Crystal, Symmetry, Theory, Volume [Å³/atom], measured
wurtzite ZnS, P63mc, MACE-MPA-0 (machine-learned potential), 20.3, volume = 19.81 Å³/atom (diffraction)